DFT results

We ran r²SCAN+D3 on filled skutterudite LaRu₄Sb₁₂ and found that its aggregate shear modulus is 58.2 GPa, its isotropic modulus of elasticity E is 148 GPa, its effective isotropic Poisson ratio is 0.273, its c11 is 218 GPa, its c12 is 54.6 GPa and its c13 is 54.6 GPa. Experiment gives it a C11 of 167.6 GPa (single crystal, 77 K, ultrasound).